Calculated properties

Compound  Symmetry  System  observed  Method  Remark  Result
Y2Co2RhGe  C2/m  -  -  PBEsol+SOC  -  N(E) within ~0.2 eV of EF 0.871 states/eV per atom
ilmenite-type TiMgO3  -  +1% biaxial strain parallel to (11-20)  unstrained TiMgO3 (R-3): volume 10.26 Å³/atom (diffraction)  PET-OMat-S+D3(BJ) (machine-learned potential)  -  mean atomic volume 10.4 Å^3/atom
ordered AlP0.5As0.25Sb0.25  Pmm2  -  -  hybrid DFT (HSE06)  -  calculated minimum direct band gap 1.332 eV
Cs2HgSnS4  C2  -  -  DFT (r2SCAN)  -  a 10.71 Å; length of lattice vector b 8.828 Å; theoretical density 4.507 g/cm^3; mean distance to the closest neighbouring atom 2.658 Å; angle between the a and c axes of the conventional cell 131.8 °
Al7P4Sb3  R3m  -  -  SevenNet-0 (machine-learned potential)  without LO-TO splitting  ω_max(Γ) 420 cm^-1
HfAl2O5  Cmcm  -  -  r2SCAN+D3(BJ)  -  calculated electronic band gap 5.85 eV
ZrNaCsF6  P312  -  -  DFT-PBEsol  doubtful  lattice constant c 6.172 Å
Ga2BaSe4  I4/m  -  -  hybrid DFT (HSE06)  -  calculated electronic band gap 3.17 eV
Co2YSiAs  I4mm  -  -  rev-vdW-DF2  -  ΔEf -0.81 eV per atom
Sc2AlN3  Immm  at 4 GPa  -  hybrid DFT (HSE06)  -  calculated minimum direct band gap 2.855 eV
Hf2Sc2O5Se2  I4/mmm  -  -  DFT (r2SCAN)  -  lowest Γ-point phonon frequency excluding acoustic modes (imaginary reported as negative) 50.19 cm^-1; direction-averaged optical dielectric constant 6.489; n_avg (long-wavelength limit, mean over directions) 2.547
CrYF6  R-3  -  -  hybrid DFT (HSE06)  -  total magnetic moment per atom 0.38 μB/atom
Pb6SSe3Te2  C2/m  -  -  PET-OMAD-S (machine-learned potential)  -  compression modulus 46 GPa
InSrO6I  P312  -  -  r2SCAN+D3(BJ)-ATM  -  hole effective mass (harmonic mean over directions) 4.682 mₑ
ordered Mg0.5Hg0.5F2  P4/mmm  -  -  hybrid DFT (HSE06)  -  theoretical density 6.803 g/cm^3; mean distance to the closest neighbouring atom 2.231 Å; a 3.678 Å; lattice constant c 5.430 Å; ⟨dNN⟩ (Mg site, 8-fold coordination) 2.202 Å
ZnTiGe  P-6m2  -  -  DFT-PBEsol  -  lowest Γ-point phonon frequency excluding acoustic modes (imaginary reported as negative) 66.85 cm^-1
YCoF6  R-3  on the lattice of InCoF6  -  HLE17  -  total magnetic moment per atom 0.50 μB/atom
ordered MgS0.6Se0.4  I-4m2  -  -  rMS-RPBEl  -  electron effective mass m* 0.26 mₑ
VTe2  P-6m2  +1% biaxial strain parallel to (0001)  unstrained VTe2 (C2/m): volume 24.47 Å³/atom (diffraction)  rVV10  -  mean atomic volume 27.6 Å^3/atom
SnCu2Br6  R-3  -  -  PET-MAD-S 1.6+D3(BJ) (machine-learned potential)  -  elastic stiffness coefficient c44 5.09 GPa; polycrystalline Poisson's ratio ν (Hill average) 0.267
WSnO4  Pnna  +1.5% biaxial strain in the (100) plane  unstrained WSnO4 (Pnna): volume 13.65 Å³/atom (diffraction)  DFT-PBEsol  -  mean atomic volume 13.9 Å^3/atom
CuAg2SbS4  I-42m  -  -  PET-OMat-S (machine-learned potential)  without LO-TO splitting  ω_max(Γ) 299 cm^-1
Ba2As  I4/mmm  +3% biaxial strain parallel to (100)  -  MACE-MPA-0 (machine-learned potential)  -  elastic strain energy 12.45 meV per atom; mean in-plane stress (negative in compression) 1.644 GPa
Sn3SiGe4  Pm  -  -  hybrid DFT (HSE06)  -  calculated electronic band gap 0.00 eV
GaAgSiSe4  I-4  in the AgInSiSe4 lattice  -  MS1  -  calculated minimum direct band gap 1.979 eV
Sr2YFeO6  Fm-3m  -  -  vdW-DF-cx  not the ground state  total magnetic moment per atom 0.30 μB/atom
GaV4Ge  P4/mmm  +2% biaxial strain parallel to (001)  -  DFT (r2SCAN)  -  strain along the (001) plane normal -1.442 %
Ir7Fe  Fm-3m  -  -  DFT (r2SCAN)  not the ground state  theoretical density 20.68 g/cm^3; mean distance to the closest neighbouring atom 2.709 Å; a 7.664 Å; ⟨dNN⟩ (Fe site, 12-fold coordination) 2.709 Å
Rh2RuCuHf8  I4/mmm  -  -  DFT (r2SCAN)  -  lowest Γ-point phonon frequency excluding acoustic modes (imaginary reported as negative) 54.59 cm^-1
wurtzite MgTe  P6_3mc  +0.75% biaxial strain parallel to (0001)  -  HSE12s  without LO-TO splitting  ω_max(Γ) 263 cm^-1
CsZnScF6  P312  -  -  DFT (r2SCAN)  -  theoretical density 3.526 g/cm^3; mean distance to the closest neighbouring atom 2.136 Å; a 5.488 Å; lattice constant c 6.450 Å; ⟨dNN⟩ (Sc site, 6-fold coordination) 2.025 Å
GaS  R-3m  [11-20] axis strained uniaxially by -3%  -  MACE-MPA-0+D3(BJ) (machine-learned potential)  -  elastic strain energy 6.703 meV per atom; uniaxial stress (+ tensile, − compressive) -3.324 GPa